Ga-doped Ge (10^20.03 cm⁻³) grown at 850 °C; HSE (25% exact exchange in Si, 33% in Ge) defect energies with mass action; log10 of the holes per cm³ 20.03; log10 of the solubility per cm³ 20.68; supersaturation -0.453 eV
cubic ScV2Al20 (Fd-3m); r2SCAN; volume 16.0 Å³/atom [expt.: volume = 16.56 Å³/atom (diffraction)]
tetragonal B4CO4 (I-4), nitrogen at the oxygen position; r²SCAN, against HSE06's band edges; defect's donor level, below the conduction-band bottom 5.43 eV; dopant's acceptor level above the valence-band top 2.52 eV; defect's deepest level, from the nearer band edge 2.52 eV
hexagonal strontium hydroxychloride (P63mc); r2SCAN; volume 18.6 Å³/atom
YRh3B2 (P6/mmm), (11-21) surface; r2SCAN; surface energy 1.92 J/m2
CsCu2NbTe4 (Ama2); r²SCAN+rVV10; formation energy -0.59 eV/atom
tetragonal Pt4Si (I4/mcm); r2SCAN; density 17.61 g/cm³; cohesive energy 5.87 eV/atom; states at Fermi level 0.493 per eV per atom
tetragonal MgCuAs (P4/nmm); r2SCAN; volume 16.4 Å³/atom [expt.: volume = 16.31 Å³/atom (diffraction)]